Computed values

beta-moly disilicide [P6_222, no. 180], +5.4% shear deformation between [1-100] and [0001]
functional: r²SCAN
remark: doubtful: differences from other cells or methods may come from unequal k-meshes, smearings or other settings; without LO-TO splitting
ω_max(Γ): 422 cm-1
measured: unstrained MoSi2 (I4/mmm): highest zone-centre phonon 440 cm⁻¹ (Raman scattering)

RbLiWO4 [I-4, no. 82], under uniaxial strain of -2.4% in the [001] direction
functional: PET-OMAD-S (machine-learned potential)
remark: without LO-TO splitting
ω_max(Γ): 938 cm-1

diindium selenide [P-3m1, no. 164]
functional: PET-OMAD-S (machine-learned potential)
remark: without LO-TO splitting
ω_max(Γ): 123 cm-1

GaIn4P2As3 [Imm2], +1% biaxial strain in the (001) plane
functional: r²SCAN
remark: without LO-TO splitting
ω_max(Γ): 323 cm-1

Sc2PdAg [Fm-3m, no. 225]
functional: MACE-MPA-0 (machine-learned potential)
remark: without LO-TO splitting
ω_max(Γ): 170 cm-1

ordered InAs0.8Sb0.2 [R3m, no. 160], at 1.5 GPa
functional: PBEsol
remark: without LO-TO splitting
ω_max(Γ): 224 cm-1

BeZn4Se3Te2 [Imm2, no. 44]
functional: PBEsol
remark: without LO-TO splitting
ω_max(Γ): 481 cm-1

Y2AgSi [Fm-3m, no. 225]
functional: r²SCAN
remark: without LO-TO splitting
ω_max(Γ): 222 cm-1